First-principles data

When HfReS2Se2 (space group P3m1, no. 156) is calculated with PBE+D3(BJ), the E_f is -0.76 eV per atom. When Sn2CdO3 (space group P4/nmm, no. 129) is calculated with rev-vdW-DF2, the DOS within ~0.4 eV of EF is 0.190 states/eV per atom. We ran PBE+U on ZnMnNiO4 (space group P4322) and found that its E_f is -1.61 eV per atom. When TiTaN2 (space group P3m1) is calculated with SevenNet-l3i5 (machine-learned potential), the K0 is 218 GPa. When Sr3IrCr2O9 (space group C2/c) is calculated with PBE+U, the magnetic moment per atom is 0.00 μ_B/atom. We ran GGA-PBE on magnesium niobate (space group P42/mnm, no. 136) and found that its average volume per atom is 11.7 A^3/atom. Measurements on MgNb2O6 (Pbcn) find a volume of 11.31 Å³/atom (diffraction). We ran optB88-vdW on YCd (space group Pm-3m, no. 221) (lattice parameters set to YZn values) (remark: doubtful: the average over energy may be far from the value at the Fermi level itself, and can even change the other way) and found that its DOS within ~0.2 eV of EF is 1.336 states/eV per atom. We ran PBE+D3(BJ) on GaB3N3P (space group Cm, no. 8) and found that its average volume per atom is 11.4 A^3/atom. We ran GGA-PBEsol on gallium niobate (space group Pmc21, no. 26) ([100]–[010] shear strain: +1.5%) and found that its average distance from each atom to its closest neighbor is 1.831 Å, its shortest O–neighbor distance in the first coordination shell is 1.764 Å and its first-shell O bond distance (max.) is 2.050 Å. When a sheet of SnGeSb4Te8 is calculated with GGA-PBEsol, the electron affinity χ is 4.21 eV. When AgSn2Sb2 (space group P-3m1, no. 164) (at a pressure of 2 GPa) is calculated with GGA-PBE, the calculated bandgap is 0.00 eV. When rhombohedral BaTiO3 (space group R3m) is calculated with LAK (remark: doubtful: it includes the strain energy of another functional's geometry), the energy per atom referenced to the C2221 structure is 3.71 meV per atom. We ran PET-OMat-S (machine-learned potential) on Cd3ZnS4 (space group P-43m, no. 215) (+1% biaxial strain parallel to (001), zero out-of-plane strain) and found that its frequency of the lowest Γ-point optical mode (negative values denote imaginary frequencies) is 57.80 cm⁻¹. We ran PBE+U on Cr2S3O9 (space group P63/m, no. 176) and found that its magnetic moment per atom is 0.00 μ_B/atom. When Nb6Ni6C (space group Fd-3m, no. 227) is calculated with GGA-PBE, the highest spin moment of any atom is 0.000 Bohr magnetons. We ran MACE-MPA-0 (machine-learned potential) on manganese telluride (space group P63/mmc, no. 194) (+0.5% (11-20) biaxial strain) and found that its E_strain is 0.183 meV per atom and its average of the two in-plane principal stresses (tension taken as positive) is 0.246 GPa. We ran SevenNet-0 (machine-learned potential) on GaAlAsSb (space group Pm, no. 6) (remark: without LO-TO splitting) and found that its maximum zone-center phonon frequency (no LO-TO splitting) is 310 cm⁻¹. When Ca3MnSi2O8 (space group C2/c, no. 15) is calculated with r²SCAN, the magnetic moment per atom is 0.36 μ_B/atom. We ran GGA-PBEsol on Al6PAs2Sb3 (space group P3m1, no. 156) and found that its vt (polycrystal) is 2.957 km s⁻¹ and its θD^el is 333.1 K. We ran LDA on Sn2Pb3Si3 (space group P3m1, no. 156) and found that its calculated density is 6.583 g/cm³, its average distance from each atom to its closest neighbor is 2.622 Å, its cell parameter a is 4.358 Å, its unit-cell parameter c is 14.47 Å and its average nearest-neighbor distance at the 4-coordinate Pb site is 2.711 Å. When OsSe2 (space group Pa-3) (-3.6% biaxial strain in the (001) plane) is calculated with LDA, the DOS within ~0.4 eV of EF is 0.081 states/eV per atom. We ran optB88-vdW on NbMo2 (space group I4/mmm, no. 139) and found that its K0 is 234 GPa. We ran GGA-PBE on SnSi3C2Ge2 (space group Amm2, no. 38) (remark: doubtful: it includes the strain energy of another functional's geometry) and found that its E_f is 0.41 eV per atom. When ScInTiSiO7 (space group P1, no. 1) (lattice parameters set to ScInGeSiO7 values) is calculated with GGA-PBEsol, the CBM effective mass is 0.82 mₑ. We ran GW (G0W0 from PBEsol) on Pb2TiSnO6 (space group Pmm2, no. 25) and found that its calculated bandgap is 3.71 eV. When vacancy-ordered double perovskite cesium hexachlorotungstate(IV) is calculated with r²SCAN, the DOS within ~0.2 eV of EF is 1.407 states/eV per atom, the Hill-averaged shear modulus GH is 6.30 GPa, the Young's modulus E in the Hill approximation is 16.19 GPa, the elastic tensor component C11 is 18.46 GPa, the elastic tensor component C12 is 9.56 GPa and the elastic tensor component C44 is 7.96 GPa. We ran GGA-PBEsol on Ti3Nb2C2N3 (space group Imm2, no. 44) (-2.25% (001) biaxial strain) and found that its DOS within ~0.2 eV of EF is 0.382 states/eV per atom, its E_strain is 19.98 meV per atom and its average of the two in-plane principal stresses (tension taken as positive) is -14.42 GPa. When Mg2TiSn3O10 (space group Cm) (+1.5% biaxial strain in the (001) plane) is calculated with LDA, the average volume per atom is 12.6 A^3/atom. When NaMo6Se8 (space group R-3, no. 148) (-2.4% (0001) biaxial strain) is calculated with PET-MAD-S 1.6 (machine-learned potential), the average volume per atom is 20.7 A^3/atom. When unstrained NaMo6Se8 (R-3) is measured, the volume is 20.66 Å³/atom (300 K, diffraction). When Ti (space group P6/mmm) (at 2 GPa) is calculated with GGA-PBEsol, the average electron speed at the Fermi level is 2.382 10⁵ m/s. When Pb2F2ClBr (space group P4mm, no. 99) (+3% axial strain along [100] at fixed cross-section) is calculated with PET-MAD-S 1.6 (machine-learned potential), the E_strain is 4.716 meV per atom and the uniaxial stress σ (positive in tension) is 2.250 GPa. When Mo6PtAl (space group Pm-3) (-2% uniaxial strain along [001]) is calculated with GGA-PBE, the calculated bandgap is 0.00 eV.